{"compound": "MoAg", "space_group": "P-6m2", "method": "MACE-MPA-0 (machine-learned potential)", "remark": "without LO-TO splitting", "ω_max(Γ) [1/cm]": 155}
{"compound": "ordered W0.5Mo0.5S2", "space_group": "No. 187", "system": "-1.2% biaxial strain in the (0001) plane", "method": "vdW-DF", "remark": "doubtful", "electron effective mass m* [mₑ]": 0.79}
{"compound": "Ca2TiSiO6", "space_group": "P4/mmm", "system": "-0.75% uniaxial strain along [001]", "method": "MACE-MPA-0 (machine-learned potential)", "ΔE vs. the undeformed cell [meV per atom]": 0.487, "axial stress under uniaxial loading (tensile positive) [GPa]": -2.016}
{"compound": "HfZrF8", "space_group": "P2", "method": "PBE+D3(BJ)", "heat of formation [eV/atom]": -3.7}
{"compound": "Sr2ZrTiO6", "space_group": "Pmm2", "method": "hybrid DFT (HSE06)", "calculated direct band gap [eV]": 3.983}
{"compound": "cubic ScN", "method": "DFT (PBE)", "remark": "without LO-TO splitting", "ω_max(Γ) [1/cm]": 290, "lab value": "ScN (Fm-3m): highest zone-centre phonon 340.7 cm⁻¹ (film, spectroscopic ellipsometry)"}
{"compound": "PbSnSSe", "space_group": "No. 25", "system": "-1.5% biaxial strain in the (001) plane", "method": "DFT (PBE)", "volume [A^3/atom]": 28}
{"compound": "L12 Ag3In", "method": "DFT (PBE)", "wavenumber of the lowest-lying optical phonon at the Brillouin zone centre (negative if imaginary) [1/cm]": 85.10}